Computed values

## Ca8Li6AlCd in Cmmm
SevenNet-l3i5 (machine-learned potential) results
V/N: 29.8 Å³ per atom

## Co5Ni7 in Cmmm
r²SCAN results
V/N: 10.6 Å³ per atom

## SnInCo in F-43m
LDA results
V/N: 18.3 Å³ per atom

## CuAgO2 in P21/c
MACE-MPA-0 (machine-learned potential) results
V/N: 12.4 Å³ per atom
experimental value: volume 11.88 Å³/atom (diffraction)